DFT results

hexagonal Co1 Ni3 in P-6m2, hexagonal, (0001) plane strained biaxially by +1.5%
functional: DFT-r2SCAN
net magnetization: 1.0 μB/atom
experiment: unstrained Co1 Ni3 (alloy, Fm-3m): saturation moment per atom 0.9625 μB (magnetic induction)

Mn4CoAl5 in P4/mmm, -0.5% biaxial strain in the (001) plane
functional: WC
density of states within about 0.2 eV of the Fermi energy: 0.484 states/eV per atom
spin polarization P close to the Fermi level: -29.35 %
largest local magnetic moment (spin contribution): 2.415 μB